Computed values

Task: estimate the r2SCAN meta-GGA result for VO2F (Cc).
Answer: bulk modulus 32 GPa

Task: estimate the DFT-LDA result for lanthanum platinum boride (La2Pt5B2) (P4/mmm).
Answer: magnetization M 0.00 μ_B/atom

Task: estimate the derived from HSE06, and from the study of doping limits (r2SCAN+rVV10, against HSE06's band edges) result for KCu2NbSe4 (Ama2).
Answer: Fermi energy range ΔE_F between the two doping limits 1.94 eV

Task: estimate the HSE06 hybrid DFT result for yttrium tungsten oxide (YWO4) (Cmmm).
Answer: theoretical E_g^dir 2.14 eV, ρ 7.20 g/cm³ and energy above the convex hull of competing phases 149 meV per atom

Q: What does r2SCAN meta-GGA give for B4C (Cm)?
A: The ρ is 2.54 g/cm³, the energy above the convex hull of competing phases is -42 meV per atom and the atomization energy per atom is 6.60 eV atom⁻¹.
Experimentally, B4C (R-3m) has a density of 2.52 g/cm³ (rhombohedral) and a cohesive energy of 3020 kJ/mol.

Task: estimate the r2SCAN meta-GGA result for Hf2Hg3N (P-3m1).
Answer: ρ 14.48 g/cm³, energy above the convex hull of competing phases 73 meV per atom, atomization energy per atom 3.79 eV atom⁻¹ and density of states at the Fermi energy 0.50 per eV per atom

Q: What does r2SCAN+rVV10 give for the (10-12) surface of Sr3AlN3 (P63/m)?
A: The γ_surf is 0.91 J/m2.

Q: What does r2SCAN meta-GGA give for Mn5Co24 (I-43m)?
A: The magnetization M is 2.14 μ_B/atom.

Q: What does the study of doping limits (r2SCAN, against HSE06's band edges) give for Li4MgGe2TeSe6 (Cc)?
A: The E_F − E_V at the p-type doping limit is 0.90 eV, the n-type Fermi-level limit below E_C is 0.98 eV and the doping limit (lesser of n-type and p-type) is 0.90 eV.

Task: estimate the r2SCAN+rVV10 result for MgHg2Cd8RhS12 (P1).
Answer: heat of formation -0.66 eV atom⁻¹

Q: What does r2SCAN meta-GGA give for intermetallic Co3RuPd2 (P4/mmm)?
A: The bulk modulus is 199 GPa.

Q: What does r2SCAN meta-GGA give for Cs12LiAg5BiTa5Te24 (F222)?
A: The G is 6 GPa and the Young's modulus of elasticity is 15 GPa.

Task: estimate the r2SCAN meta-GGA result for intermetallic LaAg5 (P6/mmm).
Answer: G 27 GPa and Young's modulus of elasticity 73 GPa

Task: estimate the r2SCAN+D4 result for lanthanum tin vanadium sulfide (La6Sn6V5S22) (P-1).
Answer: E_exf 27.8 meV Å⁻² and E_exf (no vdW term) 15.7 meV Å⁻²

Q: What does r2SCAN+U give for Mn3Si2O(PO4)6 (R-3c)?
A: The cell volume per atom is 12.6 Å³ per atom.

Task: estimate the r2SCAN+rVV10 result for strontium lanthanum antimonide (SrLa3Sb2) (P4/nmm).
Answer: average surface energy of the equilibrium crystal shape 0.72 J/m2, surface area fraction of the dominant form on the equilibrium crystal shape 37 %, degree of flatness of the equilibrium particle shape 1.44, degree of elongation of the equilibrium particle shape 1, particle sphericity from the Wulff construction 0.89 and formation energy E_f of 5 nm NPs -0.873 eV atom⁻¹

Task: estimate the r2SCAN meta-GGA result for zirconium molybdenum carbide (Zr2Mo2C3) (C2/m).
Answer: magnetization M 0.00 μ_B/atom

Q: What does r2SCAN meta-GGA give for lutetium rhodium oxide (LuRhO3) (R3c)?
A: The heat of formation is -2.34 eV atom⁻¹.
In the lab, LuRhO3 (Pnma) shows a formation enthalpy of -1180 kJ/mol (at 298 K, by a solid-electrolyte electrochemical cell).

Task: estimate the r2SCAN meta-GGA result for intermetallic YCo (P63/mmc).
Answer: cell volume per atom 22.9 Å³ per atom

Task: estimate the r2SCAN meta-GGA result for ZrNi2P2 (I4/mmm).
Answer: G 65 GPa and Young's modulus of elasticity 175 GPa

Task: estimate the r2SCAN meta-GGA result for Sm6Ge2OsS14 (P3).
Answer: ρ 5.59 g/cm³

Q: What does r2SCAN meta-GGA give for potassium osmium oxide (K2Os2O9) (P21)?
A: The ρ is 4.88 g/cm³, the energy above the convex hull of competing phases is 10 meV per atom and the atomization energy per atom is 4.63 eV atom⁻¹.

Task: estimate the r2SCAN meta-GGA result for Li3TaO4 (P2/c).
Answer: heat of formation -2.71 eV atom⁻¹

Task: estimate the r2SCAN+rVV10 result for cesium yttrium nitride (CsY30N30) (C2/m).
Answer: G 109 GPa and Young's modulus of elasticity 264 GPa